Calculated properties

TcTa4C4 (I4/m) was studied in r2SCAN, where its volume equals 11.8 Å³/atom.
VTaC (P3m1) was studied in r2SCAN, where its volume equals 12.4 Å³/atom.
Sr6Ca2YO9 (P-3m1) was studied in r2SCAN+rVV10, where its volume equals 15.8 Å³/atom.
Experimentally, Ni3Fe (Pm-3m) has a volume of 11.14 Å³/atom (diffraction). L12 Ni3Fe (Pm-3m) was studied in r2SCAN, where its volume equals 10.8 Å³/atom.
Within r2SCAN, BeB7P8 (F-43m) is found to have a volume of 12.0 Å³/atom.
As measured, PuCo2 (Fd-3m) has a volume of 14.55 Å³/atom (diffraction). Within r2SCAN, C15 PuCo2 (Fd-3m) is found to have a volume of 15.2 Å³/atom.
Within r2SCAN+rVV10, OsRu2Ti3P3 (Amm2) is found to have a volume of 13.6 Å³/atom.
Mo3As2Te2 (R3m) was studied in r2SCAN+rVV10, where its volume equals 20.1 Å³/atom.
Within r2SCAN, ordered Cd0.5Zn0.5Sb1.5As0.5 (P4_1) is found to have a volume of 31.4 Å³/atom.
CuNaS2 (C2/m) was studied in r2SCAN, where its volume equals 20.8 Å³/atom.
Within r2SCAN, TiWO5 (C2/m) is found to have a volume of 13.0 Å³/atom.
Experimentally, CrPO4 (Imma) has a volume of 11.74 Å³/atom (diffraction). β-CrPO4 (Cmcm) was studied in r2SCAN+U, where its volume equals 10.3 Å³/atom.
Within BEEF-vdW, Sr2K5O2 (P4/mmm) is found to have a volume of 50.2 Å³/atom.
Within r2SCANh, LaPtSb (F-43m) is found to have a volume of 26.5 Å³/atom.
Tc2HgO8 (P-3) was studied in vdW-DF3-opt2, where its volume equals 17.5 Å³/atom.
Within r2SCAN, Ti2Cs3O2Br7 (Cmcm) is found to have a volume of 33.5 Å³/atom.
Within r2SCAN, SnMgAg2Te4 (I-4) is found to have a volume of 33.6 Å³/atom.
In experiments on CoGa (Pm-3m), the volume is 11.92 Å³/atom (diffraction). CoGa (R-3m) was studied in r2SCAN, where its volume equals 12.1 Å³/atom.
Mo3Sb4AsTe2 (I4/mmm) was studied in r2SCAN+rVV10, where its volume equals 21.4 Å³/atom.
Bi6PtIr7Sb3S7 (R3) was studied in r2SCAN+rVV10, where its volume equals 19.9 Å³/atom.
Si2C (P4_2/ncm) was studied in r2SCAN, where its volume equals 14.0 Å³/atom.
Ga2In2ZnO7 (P6_3mc) was studied in r2SCAN, where its volume equals 11.6 Å³/atom.
Ge11Si3Se20S8 (P222) was studied in HSEsol, where its volume equals 39.6 Å³/atom.
Within r2SCAN, CaZrSiF2 (P3m1) is found to have a volume of 17.3 Å³/atom.